{"formula": "NbZr2EuN4", "sg": "R-3m", "xc": "the learned potential PET-OMATPES, at its own relaxed structure and not DFT's", "MLFF-relaxed volume [Å³ per atom]": 12.63, "E_form (relaxed and evaluated with an ML potential) [eV atom⁻¹]": -1.622, "energy above hull after MLIP-only relaxation [meV per atom]": 44}
{"formula": "Tc3S2Br5", "sg": "R3", "xc": "r2SCAN+rVV10", "volumetric mass density [g cm⁻³]": 4.37, "cohesive energy [eV atom⁻¹]": 3.99}
{"formula": "half-Heusler PbPdZr", "sg": "F-43m", "xc": "HSE06 hybrid DFT", "theoretical energy gap [eV]": 0.5}
{"formula": "CdBi2S4", "sg": "Fd-3m", "xc": "r2SCAN+rVV10", "ΔEf [eV atom⁻¹]": -0.5}
{"formula": "AlBiO3", "sg": "Cm", "xc": "G0W0 from r2SCAN, before the exciton", "theoretical G0W0 band gap without excitonic effects [eV]": 3.55}
{"formula": "Be3MgBa2P4", "sg": "C222", "xc": "r2SCAN+rVV10", "magnetization M [μB per atom]": 0.0}
{"formula": "Ti2Cs2O5", "sg": "C2/m", "xc": "r2SCAN meta-GGA", "rigidity modulus [GPa]": 31, "elastic modulus (E) [GPa]": 79}
{"formula": "Be2ZnN2", "sg": "R3m", "xc": "r2SCAN meta-GGA", "mean atomic volume [Å³ per atom]": 8}
{"formula": "Sn3CuZr5", "sg": "P63/mcm", "xc": "r2SCAN meta-GGA", "volumetric mass density [g cm⁻³]": 7.65, "formation energy with respect to competing phases [meV per atom]": -16, "cohesive energy [eV atom⁻¹]": 5.28, "density of states at the Fermi level [per eV per atom]": 0.75}
{"formula": "Yb5Si3C", "sg": "P63/mcm", "xc": "r2SCAN meta-GGA", "remark": "the magnetic order is undecided", "magnetization M [μB per atom]": 0.0}
{"formula": "GaV4SiSb2", "sg": "I4/mcm", "xc": "r2SCAN meta-GGA", "largest local moment [μB]": 1.78, "volume magnetization μ0M [T]": 0.00, "magnitude of the spin polarization at the Fermi level [%]": 0.0, "energetic preference for ferromagnetism over the lowest-lying alternative ordering [meV per magnetic atom]": -120.9}
{"formula": "BaFe2S3", "sg": "Cmcm", "xc": "HSE06 hybrid DFT", "theoretical energy gap [eV]": 2.1, "measured": "band gap = 0.16 eV (Arrhenius fit of resistivity)"}
{"formula": "GaLi5Se4", "sg": "Pm", "xc": "HSEsol", "magnetization M [μB per atom]": 0.0}
{"formula": "cubic ZnLiSb", "xc": "r2SCAN meta-GGA", "magnetization M [μB per atom]": 0.0}
{"formula": "SrGdCuTe3", "sg": "Cmcm", "xc": "r2SCAN meta-GGA", "mean atomic volume [Å³ per atom]": 30}
{"formula": "NiSr3", "sg": "Pnma", "xc": "r2SCAN meta-GGA", "volumetric mass density [g cm⁻³]": 3.16, "cohesive energy [eV atom⁻¹]": 2.51, "density of states at the Fermi level [per eV per atom]": 0.65}